Band gap, by material and method

wurtzite-stannite Cu2MnGeS4. Calculations give 0.43 eV with RPBE, 0.20 eV with DFT-LDA, 2.06 eV with HSE06 hybrid DFT, 0.27 eV with DFT (PBE), 0.75 eV with rSCAN, 1.14 eV with r2SCAN meta-GGA, 1.05 eV with TASK and 1.03 eV with r²SCAN+rVV10. Experiment gives 1.9 eV and 2.21 eV.

NaFe4Sb12 (Im-3). Calculations give 0.00 eV with r²SCAN+rVV10, 0.00 eV with DFT (PBEsol), 0.00 eV with DFT (PBE) and 0.00 eV with r2SCAN meta-GGA. Measurements give 0 eV (a metal, no gap).

CeRh3 (Pm-3m). Calculations give 0.00 eV with r2SCAN meta-GGA and 0.00 eV with DFT (PBE). Measurements give 0 eV (a metal, no gap).

CuSe2Cl (P21/c). Calculations give 1.90 eV with HISS+SOC, 1.56 eV with HSE06+D3(BJ), 1.54 eV with HSE06 hybrid DFT, 0.63 eV with PBEsol+D3, 0.75 eV with r²SCAN+D4, 0.57 eV with DFT-LDA, 0.74 eV with r²SCAN+D3(BJ)-ATM and 0.48 eV with rVV10. Experiment gives 1.45 eV and 1.6 eV (optical gap, single crystal, 298 K, spectral reflectance).

Heusler-type Mn3Si. Calculations give 0.00 eV with rSCAN, 0.00 eV with r²SCAN+rVV10, 0.00 eV with MVS, 0.00 eV with DFT-LDA, 0.00 eV with vdW-DF-cx, 0.00 eV with DFT (PBE), 0.00 eV with HSE06 hybrid DFT and 0.00 eV with r2SCAN meta-GGA. In the lab it is 0 eV (metallic, no gap).

CuRh2Se4 (Fd-3m). Calculations give 0.00 eV with r2SCAN meta-GGA, 0.00 eV with DFT (PBEsol), 0.00 eV with DFT (PBE), 0.00 eV with DFT-LDA, 0.00 eV with SCAN, 0.00 eV with rSCAN, 0.00 eV with WC and 0.00 eV with HSE06 hybrid DFT. Measurements give 0 eV (a metal, no gap).

CrSbS3 (Pnma). Calculations give 2.04 eV with HSE12, 0.89 eV with DFT (PBE), 0.54 eV with DFT-LDA, 1.71 eV with HSE06 hybrid DFT, 1.26 eV with PBEsol+DMFT, 1.14 eV with r2SCAN meta-GGA, 0.30 eV with DFT (PBEsol) and 1.30 eV with mBEEF. In the lab it is 0.9 eV (resistivity against temperature).

UGe3 (Pm-3m). Calculations give 0.00 eV with rVV10, 0.00 eV with TM, 0.00 eV with HSE06 hybrid DFT, 0.00 eV with PBEsol+SOC, 0.00 eV with r²SCAN-L, 0.00 eV with DFT-LDA, 0.00 eV with LDA (VWN) and 0.00 eV with r2SCAN meta-GGA. Experiment gives 0 eV (a metal, no gap).

semseyite (Pb9Sb8S21). Calculations give 1.23 eV with SG4, 1.25 eV with DFT (PBEsol), 2.25 eV with HSE06 hybrid DFT, 1.47 eV with DFT-LDA, 2.23 eV with DD-RSH-CAM and 1.83 eV with r2SCAN meta-GGA. In the lab it is 1.5 eV (semseyite).

EuRu4Sb12 (Im-3). Calculations give 0.00 eV with DFT (PBEsol), 0.00 eV with r²SCAN+rVV10 and 0.00 eV with r2SCAN meta-GGA. In the lab it is 0 eV (filled skutterudite, a metal, no gap).

Ag2SeO3 (P21/c). Calculations give 3.35 eV with HSE06 hybrid DFT, 2.21 eV with r2SCAN meta-GGA, 4.50 eV with DD-RSH-CAM with spin-orbit coupling and 2.17 eV with r²SCAN+rVV10. Experiment gives 3.72 eV (powder, diffuse reflectance).

AgCrP2S6 (P2/c). Calculations give 1.51 eV with r²SCAN+rVV10, 1.37 eV with DFT (PBE), 1.58 eV with r2SCAN meta-GGA and 2.23 eV with HSE06 hybrid DFT. Experiment gives 1.32 eV (optical gap, 300 K, absorption onset from transmission and reflection).

rock-salt TiN (Fm-3m). Calculations give 0.00 eV with HSE06 hybrid DFT, 0.00 eV with RPBE, 0.00 eV with DFT (PBEsol), 0.00 eV with GW (G0W0@PBEsol), 0.00 eV with MS-PBEl, 0.00 eV with r2SCAN meta-GGA, 0.00 eV with DFT-LDA and 0.00 eV with DFT (PBE). Experiment gives 0 eV (rock-salt (B1), a metal, no gap).

CsInTe2 (I4/mcm). Calculations give 1.58 eV with r2SCAN meta-GGA, 2.04 eV with DD-r²SCANH with spin-orbit coupling, 1.93 eV with HSE06 hybrid DFT, 1.49 eV with r²SCAN+rVV10 and 1.24 eV with DFT (PBE). Experiment gives 2.16 eV.

Ca2CdAs2 (Cm). Calculations give 1.60 eV with G0W0 with spin-orbit coupling, 1.16 eV with r2SCAN meta-GGA, 1.38 eV with HSE06 hybrid DFT and 1.16 eV with r²SCAN+rVV10. In the lab it is 1.0 eV (UV/vis absorption).

SrRu2As2 (I4/mmm). Calculations give 0.00 eV with DFT (PBE), 0.00 eV with HSE06 hybrid DFT, 0.00 eV with DFT-LDA, 0.00 eV with r2SCAN meta-GGA, 0.00 eV with PBEsol+DMFT, 0.00 eV with TPSS, 0.00 eV with r²SCAN+rVV10 and 0.00 eV with DFT (PBEsol). Experiment gives 0 eV (a metal, no gap).